DFT results

compound; space group; case; method; remark; result; experiment
WSe3; Pm-3m; -; r2SCAN meta-GGA; -; "electronic density of states near the Fermi level (within about 0.2 eV) 0.666 states/eV per atom; Fermi-surface average of v_F 5.926 10⁵ m/s"; -
Hg; P6/mmm; -; PET-MAD-S 1.6 (machine-learned potential); -; average volume per atom 27.2 Å³/atom; Hg (P21/c): volume = 45.13 Å³/atom (diffraction)
wurtzite AlAs; P63mc; +3% equibiaxial strain in (0001); DFT-LDA; doubtful; static dielectric constant ε_0 12.0; unstrained AlAs (zincblende, F-43m): static permittivity = 10.1 (300 K)
GaNbC2; P63mc; -; DFT (PBE); -; electron band mass 0.47 m_e; -
CuBr; -; sheet, on the lattice of CuI; HSE06 hybrid DFT; -; E_vac − E_VBM 6.37 eV; -
RuSi2; Fm-3m; -; rVV10; -; average volume per atom 15.7 Å³/atom; -
TaSn2S3Se3; P3m1; P = 1 GPa; optB88-vdW; -; average volume per atom 23.3 Å³/atom; -
In4GaAlP6; Cm; ε_[100] = -3%, uniaxial; DFT (PBE); doubtful: the cell isn't fully relaxed; average volume per atom 24.3 Å³/atom; -
LaZnPO; P4/nmm; -; DFT (PBE); -; theoretical energy gap 0.64 eV; band gap = 1.5 eV (approximate)
CuMn3O2F6; P21/c; -; PBE+U; -; "cell parameter a 5.578 Å; lattice parameter b 4.727 Å; lattice parameter c 11.11 Å; lattice angle β of the conventional cell 96.90 °"; -
rock salt PbTe; Fm-3m; P = 1.5 GPa; PET-OMAD-S (machine-learned potential); -; average volume per atom 32.4 Å³/atom; PbTe (Fm-3m) at ambient pressure: volume = 33.73 Å³/atom (diffraction)
Sn3GeS4Se4; P-3m1; -; DFT-LDA; doubtful: it includes the strain energy of another functional's geometry; formation energy per atom -0.32 eV/atom; -
cubic Y2O3; Ia-3; -; r²SCAN+D3(BJ); -; formation energy per atom -3.93 eV/atom; formation enthalpy = -1905.3 kJ/mol (298 K)
Ba2Cu2PSb; P-6m2; -; DFT (PBEsol); -; "cell parameter a 4.348 Å; lattice parameter c 9.387 Å; mass per unit volume 5.991 g cm⁻³; mean NN distance 2.785 Å; distance from barium to the closest atom in its first coordination shell 3.336 Å; distance from barium to the furthest atom in its first coordination sphere 3.541 Å"; -
AlBAs2; C2/m; -; rev-vdW-DF2; -; mean radius of the first coordination shell around the arsenic site 2.061 Å; -
NbGe2; I4/mmm; -; DFT (PBEsol); -; "electronic density of states near the Fermi level (within about 0.2 eV) 0.308 states/eV per atom; Fermi-surface average of v_F 6.925 10⁵ m/s; Hill shear modulus 124.8 GPa; Hill-averaged Young's modulus 295.6 GPa; elastic stiffness c11 249.8 GPa; elastic stiffness c12 126.0 GPa"; -
awaruite (Ni3Fe); -; P = 2.5 GPa; DFT (PBEsol); without LO-TO splitting; ω_max(Γ) 294 1/cm; -
CuTe; P63/mmc; -; rev-vdW-DF2; doubtful; ΔE (vs. Pmmn phase) 50.78 meV per atom; -
NaNbS2; P63/mmc; +3% equibiaxial strain in (10-10); r2SCAN meta-GGA; -; theoretical energy gap 0.69 eV; -
Zn6SiGeO2; Imm2; -; DFT-LDA; -; electronic density of states near the Fermi level (within about 0.2 eV) 0.222 states/eV per atom; -
Ca2TiMnO6; P4/mmm; P = 4 GPa; DFT-LDA; "not the ground state; doubtful"; "electronic density of states near the Fermi level (within about 0.2 eV) 0.100 states/eV per atom; electron spin polarization in an energy window around E_F 77.71 %"; -
In3GaP3As; Pmm2; -; PET-MAD-S 1.6 (machine-learned potential); -; formation energy per atom -0.39 eV/atom; -
Cs2O; R-3m; -; DFT (PBE); doubtful; "relative permittivity ε_r (electronic contribution, averaged over directions) 4.604; isotropically averaged refractive index n(λ → ∞) 2.146"; -
NbO2; I41/amd; -3% equibiaxial strain in (001); DFT (PBEsol); -; "electronic density of states near the Fermi level (within about 0.2 eV) 0.202 states/eV per atom; total energy per atom referenced to zero strain 55.19 meV per atom; average in-plane stress (tensile positive) -26.97 GPa"; -
CdI2; -; two-dimensional crystal; DFT (PBE); -; average in-plane Young's modulus Y_2D 20.37 N/m; -
SrMnS3; P63mc; -; DFT (PBE); -; total magnetic moment per atom 0.59 μ_B/atom; -
CrWCN; P3m1; -; SevenNet-l3i5 (machine-learned potential); -; "elastic stiffness c44 66.87 GPa; ν_H 0.354; speed of sound (longitudinal, polycrystalline) 6.943 km s⁻¹; aggregate shear-wave velocity V_S 3.301 km s⁻¹; elastic Debye temperature θ_D 521.7 K"; -
Sn; Fm-3m; +2.4% uniaxial strain along [111]; PET-MAD-S 1.6 (machine-learned potential); -; average volume per atom 27.4 Å³/atom; unstrained Sn (I41/amd): volume = 27.06 Å³/atom (298 K, diffraction)
Cu2SnO4; Fd-3m; -; SevenNet-l3i5 (machine-learned potential); -; wavenumber of the lowest-lying optical phonon at the Brillouin zone centre (negative if imaginary) 41.33 1/cm; -
TiO2; Fm-3m; cell parameters taken from HfO2; DFT-LDA; -; orientationally averaged effective hole mass (harmonic average) 0.572 m_e; unstrained TiO2 (anatase, I41/amd): hole mass = 0.8 m_e (298 K)
Ca6CP2Te; P4/mmm; -; DFT (PBEsol); -; theoretical direct band gap 0.156 eV; -
β-Co; -; ε_[110] = -1%, uniaxial; DFT (PBEsol); -; "mass per unit volume 9.476 g cm⁻³; mean NN distance 2.424 Å; distance from cobalt to the closest atom in its first coordination shell 2.424 Å; distance from cobalt to the furthest atom in its first coordination sphere 2.449 Å; mean lateral strain ε_lat 0.259 %"; unstrained Co (fcc, Fm-3m): density = 8.8 g/cm³ (298 K)